{"compound": "rhombohedral Al2H3F3", "space_group": "R32", "system": "substitutional beryllium impurity at the aluminum site", "method": "r2SCAN, against HSE06's band edges", "donor depth below E_c [eV]": 2.00, "E_A − E_V [eV]": 3.51, "distance of the deepest charge transition level from the closer band edge [eV]": 2.00}
{"compound": "calcite-type InBO3", "space_group": "R-3c", "method": "r2SCAN+rVV10", "mean atomic volume [A^3/atom]": 10.4, "measured": "volume 10.36 Å³/atom (296 K, diffraction)"}
{"compound": "PbCl2", "space_group": "P-3m1", "method": "HSE06+D3", "formation enthalpy [eV per atom]": -1.24, "measured": "PbCl2 (Pnma): formation enthalpy -359 kJ/mol, or -1.24 eV/atom (standard enthalpy quoted from a thermochemical table)"}
{"compound": "hexagonal Y5Pb3", "space_group": "P6_3/mcm", "system": "(10-10) surface plane", "method": "DFT-PBE", "work function [eV]": 4.12}
{"compound": "trigonal ZrCu2P2", "space_group": "P-3m1", "method": "DFT-r2SCAN", "theoretical density [g/cm3]": 6.05, "decomposition energy (negative if stable) [meV per atom]": -78, "cohesive energy [eV per atom]": 4.83, "density of states at the Fermi level [per eV per atom]": 0.12}
{"compound": "GaN: GaN with 2 N added, in charge state +1, structure 7eb152", "method": "Our DFT code (PBEsol)", "E − E_start [eV]": -0.52}
{"compound": "Hg in Al6Ga29In1N36", "method": "VASP (PBE+U)", "hole capture barrier ΔE_b [eV]": 0.437, "electron capture coefficient (radiative) [10⁻¹³ cm³/s]": 0.315}
{"compound": "MgAgAs-type HfNiSn", "method": "DFT-r2SCAN", "formation enthalpy [eV per atom]": -0.68}
{"compound": "PdPt", "space_group": "R-3m", "system": "no spin", "method": "DFT-r2SCAN", "mean atomic volume [A^3/atom]": 15.1}
{"compound": "phosphorus-decorated Σ5(310) boundary of palladium", "method": "DFT-PBE", "grain boundary formation energy [J/m2]": -0.187, "solute segregation energy [eV per solute]": -1.65, "segregation energy of the most weakly bound solute [eV]": -1.65}
{"compound": "HfPt2", "space_group": "Pnma", "system": "(210) surface", "method": "DFT-r2SCAN", "surface energy γ [J/m2]": 1.80}
{"compound": "rhombohedral Ni4Ga3Ge", "space_group": "R3", "method": "DFT-r2SCAN", "theoretical density [g/cm3]": 8.73, "cohesive energy [eV per atom]": 4.23, "density of states at the Fermi level [per eV per atom]": 0.243}
{"compound": "orthorhombic KZnScTe3", "space_group": "Cmcm", "method": "DFT-r2SCAN", "theoretical density [g/cm3]": 4.69, "decomposition energy (negative if stable) [meV per atom]": 8, "cohesive energy [eV per atom]": 3.37}
{"compound": "SnS doped to 10^19 cm⁻³ with lithium, grown at 400 °C in 10^−2.5 bar of hydrogen with the anion chemical potential a fraction 1 of the way from the anion-poor to the anion-rich limit, and subsequently annealed at 275 °C", "method": "Our DFT code (r2SCAN)", "remark": "hydrogen from H2 or its compound with the anion, whichever gives it the lower chemical potential; an upper limit", "common logarithm of the compensating charge per cubic centimetre": 12}
{"compound": "+0.5%-strained H2N–Si(CH2)–S–Si–OH dimer surface", "method": "DFT-PBE", "strain and steric energy [eV per dimer]": 1.51, "ionisation energy [eV]": 4.12}
{"compound": "hexagonal Cs2W3P3", "space_group": "P-6m2", "method": "DFT-PBE", "mean atomic volume [A^3/atom]": 27.2}